Computed values

At the AM05 level, SrMgInAg [I4/mmm, #139] (remark: doubtful: it includes the strain energy of another functional's geometry) shows an enthalpy of mixing ΔH_mix from the P4/mmm end members SrMg₂Ag and SrIn₂Ag of -28.85 meV atom⁻¹. At the PW91 level, SrHfCO [R3m, #160] (remark: doubtful: it includes the strain energy of another functional's geometry) shows a ΔEf of -1.5 eV per atom. According to DFT (LDA), Se_S in ZrS [P4/nmm, #129] (1/16 substitution) has a density of states within about 0.4 eV of the Fermi energy of 0.579 states/eV per atom. At the DFT-PBE level, Hf₃NbO₈ [I-42m, #121] (remark: doubtful) shows a density of states within about 0.4 eV of the Fermi energy of 0.338 states/eV per atom. At the DFT-PBEsol level, the (110) facet of TiTaSi₄ [F222, #22] (4.1 Å slab) shows a surface energy σ of 2.2 J/m². According to DFT-PBEsol, the (10-10) surface of CrFeSb2 [P-3m1] (6.8 Å film) has a surface energy σ of 1.4 J/m². At the DFT (LDA) level, CoAg [P-6m2, #187] shows a calculated electronic band gap of 0.0 eV. At the DFT-r2SCAN level, Zr_Hf in Hf₂Ge [I4/mcm, #140] (25% Zr-doped) shows a density of states within about 0.4 eV of the Fermi energy of 0.398 states/eV per atom. At the PBE+D3(BJ) level, a neutral S-on-Mo antisite in WMoS3Se [P3m1] (24-atom cell) shows an average outward displacement of the defect's nearest neighbors of 0.097 Å and a maximum displacement of a host atom from its unrelaxed position of 0.137 Å. At the DFT-PBE level, the (110) facet of ZrTi₂N₂O [I4mm, #107] (8.7 Å slab) shows a density of states within about 0.2 eV of the Fermi energy of 0.495 states/eV per atom. According to SevenNet-0 (machine-learned potential), In2PSb [R3m] has an atomic volume of 31 Å3/atom. Experimentally, MgTi2O5 (Cmcm) has a volume of 11.37 Å³/atom (diffraction). According to DFT-PBE, pseudobrookite-type MgTi₂O₅ has an atomic volume of 12 Å3/atom. At the DFT-PBE level, the (110) surface of B2 YAu [Pm-3m] (7.6 Å film) shows a density of states within about 0.2 eV of the Fermi energy of 0.857 states/eV per atom. According to DFT-PBEsol, SnGeO₄ [F222, #22] has a calculated density of 5.804 g/cc, an avg. NN distance rNN of 1.925 Å, an average distance from Sn to its 6 nearest neighbors of 2.042 Å and an average distance from Ge to its 6 nearest neighbors of 1.934 Å. According to PET-MAD-S 1.6 (machine-learned potential), Si₂Ge [Pm, #6] has an atomic volume of 20 Å3/atom. At the DFT-r2SCAN level, V_Te× (site 2 of 2) in Ge₇SeTe₆ [R3, #146] (supercell of 28 atoms) (remark: doubtful: a label or description may not fit the structure that was computed) shows an average outward displacement of the defect's nearest neighbors of -0.721 Å and a maximum displacement of a host atom from its unrelaxed position of 3.404 Å. At the DFT-PBE level, the (10-10) facet of Zr₂CAl MAX phase (8.5 Å slab) shows a vacuum work function of 3.2 eV. According to DFT-r2SCAN, the (110) facet of AgTaS₃ [Cmcm, #63] (13.2 Å slab) has a conduction band minimum below the vacuum level of 5.6 eV. According to PET-OMat-S (machine-learned potential), V_Al× (site 3 of 3) in h-TiAl₂ (Ti-rich case, periodic cell with 36 atoms) has a formation enthalpy of 1.5 eV. According to DFT-PBE, the (001) surface of BaHgPb [C2/m] (18.3 Å film) has a density of states within about 0.2 eV of the Fermi energy of 0.389 states/eV per atom. At the DFT-r2SCAN level, Cl_O (site 1 of 2) in CaPbMo₂O₈ [I-4, #82] (3.12% Cl-doped) shows a calculated largest gap near EF of 1.761 eV and a calculated HOMO-LUMO gap of 0.988 eV. At the AM05 level, C15 ZrMo₂ [Fd-3m, #227] shows a density of states within about 0.4 eV of the Fermi energy of 0.614 states/eV per atom. At the SevenNet-0 (machine-learned potential) level, ZrSiN₂O [Cm, #8] shows an atomic volume of 15 Å3/atom. According to DFT-r2SCAN, LaAgAl₃ [I4mm, #107] has an a-axis length of 4.357 Å and a c-axis lattice parameter of 11.11 Å. At the DFT-r2SCAN level, Ta₃NbN₄ [C2, #5] shows a ΔEf of -1.3 eV per atom. According to DFT-HSE06, Sc₃In₂N₅ [C2/m, #12] has a calculated largest gap near EF of 2.786 eV and a calculated HOMO-LUMO gap of 2.786 eV. According to DFT (LDA), NiZnS₄ [P2₁/c, #14] has a density of states within about 0.4 eV of the Fermi energy of 0.477 states/eV per atom. According to DFT-PBEsol, P substituting for Si (site 1 of 4) in Sn3Ge3Si4 [R3m] (25% P) (remark: doubtful) has a density of states within about 0.4 eV of the Fermi energy of 0.275 states/eV per atom. At the DFT-PBEsol level, Bᵢ× in hcp Cu [P6₃/mmc, #194] (supercell of 36 atoms) shows a density of states within about 0.4 eV of the Fermi energy of 0.316 states/eV per atom. According to DFT-HSE06, Bi_Te in Cd₂SeTe [P3m1, #156] (1/9 substitution) has a largest local magnetic moment (spin contribution) of 0.258 Bohr magnetons. Experimentally, CdTe (F-43m) has an ionisation energy of 5.7 eV. According to SCAN, the (11-20) facet of wurtzite CdTe (13.8 Å slab) has a valence band maximum below the vacuum level of 5.5 eV. At the DFT-PBEsol level, the (110) facet of zinc-blende HgTe (4.7 Å slab) (remark: doubtful: it includes the strain energy of another functional's geometry) shows a surface energy σ of 0.1 J/m².